DFT results

trigonal RuCoPbO6 (#149) by PBEsol -> volume 12.1 Å³ per atom
monoclinic IrSnS (#14) by PBEsol -> volume 18.5 Å³ per atom
tetragonal ordered PbS0.5Se0.25Te0.25 (#119), under 0.5 GPa pressure by PBEsol -> volume 28.2 Å³ per atom
La4AlGa3 (Cm), +1% biaxial strain in the (001) plane by PBEsol -> volume 27.2 Å³ per atom
orthorhombic Cu2In (#63), biaxial ε_∥ = +1%, (001) plane by CHGNet 0.3.0 (machine-learned potential) -> volume 15.9 Å³ per atom
trigonal Li2SrTe2 (#164) by r2SCAN -> volume 28.9 Å³ per atom
cubic Pb3SrO4 (#221) by LDA -> volume 16.8 Å³ per atom
tetragonal BaZn2AgSi (#107) by r2SCAN -> volume 21.7 Å³ per atom
triclinic Pd2P4S5O7 (#1) by r2SCAN -> volume 16.6 Å³ per atom
orthorhombic ordered Ba0.25Sr0.5Ca0.25O (#65), biaxial ε_∥ = -2.4%, (001) plane by r2SCAN -> volume 16.7 Å³ per atom
rhombohedral P (#166) by rVV10 -> volume 25.7 Å³ per atom; vs measured: P (Cmce): volume 19.03 Å³/atom (293 K, diffraction)
hexagonal GaB2 (#191) by r2SCAN -> volume 9.4 Å³ per atom
tetragonal Ti2N2O (#139) by LDA -> volume 13.6 Å³ per atom
tetragonal Pd5AuIn2 (#139) by PBEsol -> volume 16.0 Å³ per atom
tetragonal Pd5ZnSe (#123) by PET-MAD-S 1.6 (machine-learned potential) -> volume 15.7 Å³ per atom
monoclinic Tl2Pb2S3 (#12), biaxial ε_∥ = -1%, (001) plane by rVV10 -> volume 28.9 Å³ per atom
ZnIn2SiO6 (R3) by WC -> volume 10.7 Å³ per atom
trigonal Hf2ZrSeTe5 (#156), under 4 GPa pressure by SCAN+rVV10 -> volume 26.5 Å³ per atom
MnRu2Sn (R-3m) by r2SCAN -> volume 14.9 Å³ per atom
rhombohedral Ca2HgO3 (#166) by r2SCAN -> volume 15.9 Å³ per atom
cubic ordered Mg1.75Zn0.25Si (#215) by r2SCAN -> volume 20.6 Å³ per atom
Y2ZnGeN4 (I-4) by r2SCAN -> volume 14.5 Å³ per atom
L12 TiIr3 (#221), under 2 GPa pressure by HSE06 -> volume 14.0 Å³ per atom; vs measured: TiIr3 (Pm-3m) at ambient pressure: volume 14.36 Å³/atom (diffraction)
rhombohedral YFe2Zn (#160) by PBEsol -> volume 16.5 Å³ per atom
LaLuPS (R3m) by PBEsol -> volume 22.4 Å³ per atom
tetragonal BaSrAg (#107) by HSE06 -> volume 42.1 Å³ per atom
costibite (CoSbS) by r2SCAN -> volume 17.0 Å³ per atom; vs measured: volume 17.15 Å³/atom (diffraction)
trigonal Ti3SO5 (#157) by SevenNet-0+D3(BJ) (machine-learned potential) -> volume 13.4 Å³ per atom
rhombohedral H6O2ICl (#160) by sX-LDA -> volume 12.9 Å³ per atom
trigonal ordered Ga0.25Al0.75N (#156), under 10 GPa pressure by PET-OMat-S (machine-learned potential) -> volume 10.4 Å³ per atom
monoclinic Sr5BaO6 (#12) by r2SCAN -> volume 17.9 Å³ per atom
hexagonal ordered Ba0.25Sr0.75O (#194) by PBEsol -> volume 17.5 Å³ per atom